Computed values

Compound	Symmetry	System	Theory	Remark	Result	experiment
AlW4Nb2Ta	P4/mmm	-	PET-MAD-S 1.6 (machine-learned potential)	-	formation energy per atom 0.00 eV atom⁻¹	-
PbVCSn	P3m1	on the lattice of PbSiCSn	r2SCAN+rVV10	-	density of states N(E) averaged over approximately E_F ± 0.4 eV 0.532 states/eV per atom	-
HfSiCSn	Cm	pressure: 0.5 GPa	PET-OMAD-S (machine-learned potential)	-	average volume per atom 17.6 Å³ per atom	-
GeBi2Se2Te2	-	sheet	DFT-PBE	doubtful	electron affinity χ 5.64 eV	-
Hg2Cd2SeTe3	Cm	-	PET-MAD-S 1.6+D3(BJ) (machine-learned potential)	without LO-TO splitting	ω_max(Γ) 164 cm⁻¹	-
ZnSnTe2	-	2D sheet, in-plane ε_xx = ε_yy = +3%	LAK	-	hole effective mass (harmonic mean over directions) 0.830 mₑ; E_strained − E_unstrained 15.31 meV atom⁻¹; average in-plane stress (tensile positive) 1.861 N/m	-
ZrHfS2Se2	-	2D sheet, in-plane ε_xx = ε_yy = +1%	revPBE	-	electron affinity χ 5.12 eV	-
Cu	Fm-3m	-	GFN1-xTB (tight binding)	-	K_0 72 GPa	bulk modulus 137.1 GPa (300 K, ultrasonic pulse-echo)
ReSTe	R3m	-	PBE+D3(BJ)	-	average volume per atom 20.1 Å³ per atom	ReSTe (F-43m): volume 21.11 Å³/atom (296 K, diffraction)
BiNa2SbO6	R3	-	DFT-PBE	-	formation energy per atom -1.41 eV atom⁻¹	-
MgCd2Te3	P3m1	+2% biaxial strain in the (0001) plane, other dimensions held	PBEsol+D3	-	computed energy band gap 0.90 eV	-
FeAl3	Pm-3m	ε_biax = -2.4% in the (110) plane	PET-OMAD-S (machine-learned potential)	-	E_strained − E_unstrained 12.35 meV atom⁻¹; average in-plane normal stress (+ tensile, − compressive) -6.256 GPa	-
WTe2 (tungsten ditelluride)	-	2D sheet	DFT-PBE	-	ionization potential 4.64 eV	-
GdAlO3	P3m1	-	rigid-ion Morse (force field)	doubtful: it relaxed to a cell whose proportions differ from the given one's by over 8%; without LO-TO splitting	ω_max(Γ) 732 cm⁻¹	-
Ga2GeSiO7	Cm	-	DFT-r2SCAN	-	formation energy per atom -2.21 eV atom⁻¹	-
Au4Ag2Pd3Sb3	P3m1	on the lattice of Au4Cu2Pd3Sb3	vdW-DF	-	computed energy band gap 0.00 eV	-
Heusler SnAg2Li	-	-	DFT-PBEsol	-	formation energy per atom -0.26 eV atom⁻¹	-
hexagonal close-packed magnesium	-	-	EAM (force field)	-	K_0 36 GPa	bulk modulus 35.4 GPa (isothermal)
TaNb3P4	C2/m	-	PET-OMat-S (machine-learned potential)	-	frequency of the lowest Γ-point optical mode (negative values denote imaginary frequencies) -87.94 cm⁻¹	-
NbNaN2	R-3m	ε_biax = +2% in the (0001) plane	PET-MAD-S 1.6 (machine-learned potential)	-	average volume per atom 12.3 Å³ per atom	-
cubic zirconium nitride	-	ε_biax = -1.5% in the (001) plane	DFT (LDA)	-	density of states N(E) averaged over approximately E_F ± 0.2 eV 0.308 states/eV per atom; mean Fermi velocity ⟨v_F⟩ 10.72 10⁵ m/s; E_strained − E_unstrained 11.96 meV atom⁻¹; average in-plane normal stress (+ tensile, − compressive) -11.48 GPa	-
ordered W0.5Mo0.5O3	Cmcm	-4.5% equibiaxial strain in (001), other strain components zero	DFT (LDA)	-	E_strained − E_unstrained 102.5 meV atom⁻¹; average in-plane normal stress (+ tensile, − compressive) -29.76 GPa	-
In4PAs3	Cm	-	DFT-r2SCAN	-	ρ 5.341 g/cm^3; mean nearest-neighbour distance 2.604 Å; lattice parameter a 15.88 Å; lattice parameter b 4.275 Å; c-axis lattice parameter 7.403 Å; interaxial angle β in the conventional cell 117.8 deg	-
SnGeSi2O8	Pm	pressure: 2.5 GPa	DFT-PBE	-	lattice parameter a 4.388 Å; lattice parameter b 2.882 Å; c-axis lattice parameter 8.950 Å; ρ 5.509 g/cm^3; mean nearest-neighbour distance 1.844 Å; minimum first-shell coordination distance d_min of Ge 1.877 Å	-